(010) ordered Ge0.25Si0.75 surface [Imm2, No. 44], 19.2 Å film with H-terminated surfaces by rev-vdW-DF2 -> calculated band gap 0.72 eV
SnSTe [P3m1], sheet, 2 layers by PBE+D3(BJ) -> calculated band gap 0.00 eV
herzenbergite (SnS) by HSE06@PBE -> calculated band gap 1.42 eV; vs experiment: band gap 1.1 eV
YScTa2O8 [P2, No. 3] by DFT (PBE) -> calculated band gap 4.24 eV
(100) InAl2P2As surface [Imm2, No. 44], 8.0 Å thick by DFT (PBEsol) -> calculated band gap 1.23 eV
In2AlAs2Sb [Imm2] by r2SCAN meta-GGA -> calculated band gap 0.40 eV
NbWTe3S, 2D sheet by DFT (PBE) -> calculated band gap 0.00 eV
(100) ordered Mg0.4Zn0.6O surface [C2/m, No. 12], 10.2 Å thick by DFT (PBE) -> calculated band gap 1.17 eV; vs experiment: Mg0.4Zn0.6O (alloy, wurtzite, P63mc): optical gap 4.35 eV (film, 298 K, approximate, excitonic absorption edge, barrier layers, optical transmittance)
(10-10) PdAu surface [R-3m, No. 166], 4.9 Å thick by revPBE -> calculated band gap 0.00 eV
Sc2GaBAl4N8 [I-4m2, No. 119] by DFT (PBEsol) -> calculated band gap 2.55 eV
Sc3InN4 [P-43m] by DFT (PBE) -> calculated band gap 2.16 eV
Cd2SeS [Pmn21], (100) surface, 6.4 Å film by HSE06@PBE -> calculated band gap 2.43 eV
PtS2 [P-3m1, No. 164], 2D sheet, 4 monolayers by DFT-LDA -> calculated band gap 0.33 eV; vs experiment: PtS2 (1T layered, P-3m1): band gap 1.03 eV (few layers, film, 3.8 nm, 77 K, STS)
(110) chalcopyrite CuInSe2 surface [I-42d, No. 122], 6.2 Å thick by DFT (PBE) -> calculated band gap 0.83 eV; vs experiment: bulk CuInSe2 (chalcopyrite, I-42d): band gap 1.0 eV (298 K)
MgCd2C3N6 [C2/m] by DFT (PBEsol) -> calculated band gap 2.43 eV
(0001) Sc2O3 surface [R-3c, No. 167], 9.4 Å thick by DFT (PBEsol) -> calculated band gap 4.12 eV; vs experiment: bulk Sc2O3 (Ia-3): band gap 5.7 eV
Ti4AuZn [C2/m, No. 12] by DFT (PBEsol) -> calculated band gap 0.00 eV
PdAuSn8 [C222], (100) surface, 6.6 Å film by DFT-LDA -> calculated band gap 0.00 eV
(111) fluorite CeO2 surface, 6.3 Å thick by TPSS -> calculated band gap 1.87 eV; vs experiment: bulk CeO2 (Fm-3m): band gap 3.2 eV (approximate value)
α-quartz GeO2 [P3221], (0001) surface, 7.6 Å film by HSE06@PBE -> calculated band gap 4.42 eV; vs experiment: bulk GeO2 (hexagonal, quartz type, P3121): band gap 6.6 eV
GeSiO4 [C2], (001) surface, 19.0 Å film by HSE06@PBE -> calculated band gap 4.74 eV
(110) thortveitite-type Y2Si2O7 surface, 5.4 Å thick by HSE06@PBE -> calculated band gap 5.45 eV
Ga2AlN2P [Cm] by DFT (PBE) -> calculated band gap 0.00 eV
(110) zinc-blende SiC surface, 13.9 Å film with H-terminated surfaces by HSE06@PBE -> calculated band gap 2.61 eV; vs experiment: bulk SiC (3C, F-43m): band gap 2.2 eV (298 K)
(010) ordered Sb2Se0.5Te2.5 surface [C2/m, No. 12], 8.5 Å thick by HSE06 hybrid DFT -> calculated band gap 1.09 eV
(0001) CaMg2Sb2 surface [P-3m1, No. 164], 7.6 Å thick by RPBE -> calculated band gap 1.53 eV
Cs2Pb2Cl3Br3 [Amm2, No. 38] by HSE06@PBE -> calculated band gap 2.71 eV; vs experiment: CsPbBr1.5Cl1.5 (alloy, Pnma): band gap 2.6 eV (diffuse reflectance)
InGaAl2N4 [Pm, No. 6] by GLLB-SC -> calculated band gap 3.01 eV
TiGe2O6 [C2, No. 5] by HSEsol -> calculated band gap 5.93 eV
YNbO4 [P2/c, No. 13] by HSE06 hybrid DFT -> calculated band gap 4.91 eV; vs experiment: YNbO4 (monoclinic fergusonite, C2/c): band gap 4.55 eV (powder, UV-vis diffuse reflectance)
SrCa2F6 [C2/m, No. 12] by DFT (PBE) -> calculated band gap 6.94 eV
PbCaZrTiO6 [I-4, No. 82] by PBE0 -> calculated band gap 4.62 eV